DFT (PBEsol) gives hcp Mg ((0001) biaxial strain, ε = -3%) a volume of 21.9 Å³/atom. Experiment gives unstrained Mg (P63/mmc) a volume of 23.79 Å³/atom (diffraction). DFT (PBEsol) predicts that orthorhombic O₄SiSn in Cmmm has a bulk modulus of 241 GPa. DFT (PBE) gives bcc Ta ((001) biaxial strain, ε = +1%) a volume of 18.4 Å³/atom. Measurements on unstrained Ta (Im-3m) find a volume of 18.01 Å³/atom (diffraction). r2SCAN0 predicts that trigonal AlInN₂ in P3m1 has a calculated band gap of 3.07 eV. When Al0.5In0.5N (alloy, wurtzite, P63mc) is measured, the optical gap is 2.56 eV (film, sputtered on sapphire, degenerate n-type 10^20-10^21 cm-3, Burstein-Moss shifted). RPBE predicts that tetragonal Al₅NbTi₂ in P4/mmm has a calculated band gap of 0.00 eV. GFN1-xTB (tight binding) gives 2H-Ag (biaxially strained by +1% in the (0001) plane, cell otherwise fixed) a lowest optical phonon at the zone centre (negative if imaginary) of 65.11 cm⁻¹. DFT (PBEsol) gives LaCu2 in P6/mmm (at 2.5 GPa) a resistivity times mean free path, ρλ (in the basal plane) of 9.304 10⁻¹⁶ Ω m² and a resistivity times mean free path, ρλ (along c) of 15.38 10⁻¹⁶ Ω m². PBE0 gives trigonal Au₃CsTe₂ in P3̄m1 a calculated band gap of 3.25 eV. DFT (PBEsol) gives cubic BeHg₃Te₄ in P4̄3m a transverse speed of sound in a polycrystal of 1.529 km/s and an elastic Debye temperature of 162.6 K. DFT (r2SCAN) predicts that cubic Al₃Sc in Pm3̄m (in the RhAl₃ lattice) (remark: doubtful) has a mean Fermi velocity of 9.167 10⁵ m/s. DFT (PBE) gives cubic CaF₂ in Fm3̄m a calculated band gap of 7.10 eV. Experimentally, it has a band gap of 12.0 eV (fluorite). DFT (PBEsol) gives cubic BrCs₄I₃ in Im3̄m a mean electronic relative permittivity of 3.406, a long-wavelength refractive index (mean over directions) of 1.845 and a birefringence (extraordinary less ordinary index) of 0.000.